Calculated properties

With PBE, we obtain for ScTlS2 [P6_3/mmc] ((10-10) biaxial strain, ε∥ = +2.4%, ε⊥ = 0) a static relative permittivity of 46.9.
With MACE-MPA-0 (machine-learned potential), we obtain for LaBN2 [P-1] (+1.5% biaxial strain in the (010) plane) a cell volume per atom of 13.2 Å³ per atom. As measured, unstrained LaBN2 (P-1) has a volume of 12.64 Å³/atom (diffraction).
Calculations on SiPb [F-43m] with PBEsol yield a density of 6.593 g/cm^3, an average nearest-neighbor distance of 2.680 Å, a length of lattice vector a of 6.189 Å and a shortest interatomic distance involving Pb of 2.680 Å.
With revPBE, we obtain for Ba2SrZr3O9 [Amm2] a calculated E_gap of 3.25 eV.
With PET-MAD-S 1.6 (machine-learned potential), we obtain for ScAl4BN6 [Cm] (under 3 GPa) a cell volume per atom of 10.2 Å³ per atom.
Calculations on Ta2W2Se7Te [P1] with rev-vdW-DF2 yield a calculated E_gap of 0.00 eV.
With HSE06@PBE, we obtain for clinopyroxene MgGeO3 [C2/c] (+1.2% uniaxial strain along [001]) a calculated E_gap of 4.47 eV. When unstrained MgGeO3 (Pbca) is measured, the optical gap is 5.68 eV (polycrystal, 295 K, diffuse reflectance).
With PBEsol, we obtain for IrCoSi2 [P21] (+2% uniaxial strain along [100]) a length of lattice vector a of 4.653 Å, a cell length b of 4.568 Å, a c of 4.539 Å, a density of 10.58 g/cm^3, an average nearest-neighbor distance of 2.366 Å and a minimum first-shell distance around Co of 2.323 Å.